Computed values

* A15 V3Pb in Pm-3n: PET-OMat-S (machine-learned potential) volume 15.9 Å³/atom [lab value: volume 15.04 Å³/atom (diffraction)]
* Sn2Ge4Se2TeS3 in Cm: optB86b-vdW (remark: doubtful: it includes the strain energy of another functional's geometry) formation energy -0.35 eV/atom
* Nb3Cu in Cmmm, in the unit cell of Nb3Pd: r2SCAN electron-phonon coupling constant λ 0.715, electrons' mean free path at 300 K 3.866 nm
* ZnAl2SeTe3 in P1, -1.5% uniaxial strain along [001]: PBEsol lowest optical phonon at the zone centre (negative if imaginary) 62.13 cm⁻¹, mean electronic relative permittivity 8.284, long-wavelength refractive index (mean over directions) 2.878
* Sc2GaN3 in Immm, biaxially strained by -1.2% in the (001) plane: HSE06 calculated band gap 1.89 eV
* GaAl3N4 in P-4m2, biaxially strained by +2% in the (100) plane: PBEsol energy relative to the unstrained cell 11.31 meV/atom, mean in-plane stress, positive in tension 8.417 GPa
* CdZn2SeTe2 in P2, ε_[010] = +1.2%, uniaxial: SCAN+rVV10 volume 25.3 Å³/atom
* NaCl-type magnesium selenide, ε_[001] = +2.4%, uniaxial: PET-OMat-S (machine-learned potential) energy relative to the unstrained cell 3.493 meV/atom, uniaxial stress, positive in tension 2.115 GPa
* SiSTe in R-3m, biaxially strained by -0.75% in the (0001) plane: rVV10 volume 23.1 Å³/atom
* Hf2N2O in I4/mmm: PET-MAD-S 1.6 (machine-learned potential) mean lattice thermal conductivity at 300 K 17.77 W/(m K), lattice thermal conductivity across the c axis at 300 K 21.84 W/(m K), lattice thermal conductivity along the c axis at 300 K 9.652 W/(m K), mean lattice thermal conductivity at 300 K with a single isotope of each element 17.85 W/(m K)
* Mg3Ir2RhGa3 in P-62m: PET-OMAD-S (machine-learned potential) volume 15.3 Å³/atom
* BaSr2CaTe4 in Cmmm: PBEsol formation energy -1.72 eV/atom
* Ba2AlBiO6 in Fm-3m: mBJ (remark: doubtful) hole mass (harmonic mean over directions) 1.246 m_e
* GaIn3N4 in Pmn21: HSE03 calculated band gap 0.98 eV
* In2B3As3Sb2 in Imm2, 16 GPa: mBEEF volume 17.7 Å³/atom
* VPd2 in Immm, ε_[001] = -2.4%, uniaxial: r2SCAN lowest optical phonon at the zone centre (negative if imaginary) 136.1 cm⁻¹